First-principles data

Calculations on Au$_{2}$Ge$_{3}$ [P6$_{3}$/mmc] with HSEsol yield a theoretical band gap of 0.00 eV.
Calculations on Nb$_{6}$MnMg [Pm$\bar{3}$] (-2.4% uniaxial strain along [111]) with PBEsol yield an energy relative to the unstrained cell of 2.976 meV/atom and a uniaxial stress, positive in tension of -2.325 GPa.
With HSE06, we obtain for ZrTa$_{2}$WC$_{4}$ [C2/m] a theoretical band gap of 0.00 eV.
With LDA, we obtain for a free-standing 2D crystal of ScAlCl$_{6}$ (+0.75% biaxial strain in its plane) an ionization energy of 8.24 eV.
With SOGGA11, we obtain for molybdenum phosphide [I4$_{1}$md] a volume of 14.6 Å³ per atom. In the lab, MoP (P-6m2) shows a volume of 14.35 Å³/atom (diffraction).
With GW (G0W0@r²SCAN), we obtain for Ge$_{4}$Se$_{3}$Te [Pm] (-1.6% uniaxial strain along [010]) a theoretical smallest direct gap of 1.237 eV.
Calculations on HfRu2NiGe2 [P-4m2] with MACE-MPA-0 (machine-learned potential) yield a volume of 15.3 Å³ per atom.
Calculations on Sc4Sn3Ge [Pmm2] with PBEsol yield a volume of 21.9 Å³ per atom.
With PBEsol, we obtain for SrCaCu$_{2}$Al$_{6}$ [Amm2] a formation energy of -0.29 eV per atom.
With PBEsol, we obtain for RuCo$_{2}$AlC [P4/mmm] a density of states within about 0.2 eV of the Fermi level of 0.554 states/eV per atom, a spin polarisation near the Fermi level of -8.66 %, a shear modulus (Hill average) of 139.2 GPa, a Young's modulus (Hill average) of 353.9 GPa, an elastic constant C11 of 484.8 GPa and an elastic constant C12 of 135.9 GPa.
Calculations on C8H10N14O4 [P-1] (-1% biaxial strain in the (001) plane) with rVV10 (remark: doubtful) yield an electron effective mass of 2.90 electron masses.
With MACE-MPA-0 (machine-learned potential), we obtain for manganese(III) sulfide [R$\bar{3}$c] (-0.5% biaxial strain in the (0001) plane) a volume of 16.1 Å³ per atom.